Within MVS, post-perovskite MgGeO3 is found to have a computed electronic band gap of 4.15 eV. Experiment gives MgGeO3 (Pbca) an optical gap of 5.68 eV (polycrystal, 295 K, diffuse reflectance). RbScTe2 (space group P63/mmc) (-0.8% biaxial strain in the (0001) plane) was studied in HSE, where its computed electronic band gap equals 1.61 eV. Cu2SiSe3 (space group Imm2) (at 2 GPa) was studied in HSE (remark: doubtful), where its computed electronic band gap equals 0.64 eV. Within r²SCAN+rVV10, Sr2NbO4 (space group I4/mmm) (on the lattice of Ba2NbO4) is found to have a computed electronic band gap of 0.00 eV. VGeO4 (space group I-4) (-3% uniaxial strain along [001], other dimensions held) was studied in DFT-LDA, where its computed electronic band gap equals 0.00 eV. Within DFT-LDA, ordered MoS1.75Te0.25 (space group R3m) is found to have a computed electronic band gap of 0.00 eV. D019 WCo3 (-3% uniaxial strain along [0001], other dimensions held) was studied in WC, where its computed electronic band gap equals 0.00 eV. ordered RhCo2Al0.5Ga2.5 (space group I4/mmm) was studied in vdW-DF2, where its computed electronic band gap equals 0.00 eV.